First-principles data

HSE06 hybrid DFT gives the barium calcium cadmium phosphide BaCa2Cd6P6 [P-31m, no. 162] a calculated min. direct gap of 1.47 eV and a calculated band gap including spin-orbit coupling of 1.44 eV.
HSE06 hybrid DFT predicts that GeSiO4 [I-4] has a calculated min. direct gap of 6.81 eV, a calculated band gap including spin-orbit coupling of 6.77 eV, a calculated density of 2.89 g/cc and an E_hull (compound itself excluded from the hull) of 15 meV atom⁻¹.
r2SCAN meta-GGA predicts that Ba3Si4P6 [P21/m, no. 11] has a calculated min. direct gap of 0.69 eV.
r2SCAN meta-GGA gives CuGa2AsS2 [I-4m2, no. 119] a calculated min. direct gap of 0.40 eV.
HSE06 hybrid DFT predicts that BiInS [C2/m] has a calculated min. direct gap of 0.96 eV.
HSE06+D3 predicts that PtSn3S8 [P-3m1] has a calculated min. direct gap of 2.19 eV, a calculated density of 5.42 g/cc and an E_hull (compound itself excluded from the hull) of 5 meV atom⁻¹.
Measurements on CuScSe2 (trigonal, P-3) find a density of 5.39 g/cm³ (X-ray). HSEsol predicts that the copper scandium selenide CuScSe2 [P3m1, no. 156] has a calculated min. direct gap of 2.24 eV, a calculated density of 5.40 g/cc and an E_hull (compound itself excluded from the hull) of 12 meV atom⁻¹.
HSE06 hybrid DFT predicts that the aluminum niobium oxide AlNbO4 [I41md, no. 109] has a calculated min. direct gap of 3.76 eV, a calculated band gap including spin-orbit coupling of 3.76 eV, a calculated density of 4.97 g/cc and an E_hull (compound itself excluded from the hull) of 77 meV atom⁻¹.
r2SCANh gives the lanthanum tantalum oxide LaTaO4 [Pbca, no. 61] a calculated min. direct gap of 4.13 eV, a calculated band gap including spin-orbit coupling of 4.12 eV, a calculated density of 7.70 g/cc and an E_hull (compound itself excluded from the hull) of 19 meV atom⁻¹.
HSE06 hybrid DFT gives BNSe [P21, no. 4] a calculated min. direct gap of 1.99 eV.
HSE06 hybrid DFT predicts that the strontium lanthanum aluminum oxide SrLaAl3O7 [Cmm2, no. 35] has a calculated min. direct gap of 6.27 eV.
HSE06 hybrid DFT predicts that the indium oxide InO [I4/mmm, no. 139] has a calculated min. direct gap of 1.64 eV and a calculated band gap including spin-orbit coupling of 1.64 eV.
When Cu2S (chalcocite, P21/c) is measured, the density is 5.7 g/cm³ (specific gravity). When Cu2S (monoclinic low chalcocite, P21/c) is measured, the smallest direct gap is 1.28 eV (nanostructure, film, UV-visible reflectance). HSE06 hybrid DFT gives the copper sulfide Cu2S [Cmcm, no. 63] a calculated min. direct gap of 1.72 eV, a calculated density of 5.13 g/cc and an E_hull (compound itself excluded from the hull) of -50 meV atom⁻¹.
HSE06 hybrid DFT predicts that PrDyBiO4Cl [P4mm, no. 99] (remark: 4f levels left out) has a calculated min. direct gap of 3.30 eV.
HSE06 hybrid DFT gives PtSnS [R3] a calculated min. direct gap of 0.70 eV.
HSE06 hybrid DFT gives InSiAs [Imm2, no. 44] a calculated min. direct gap of 1.24 eV.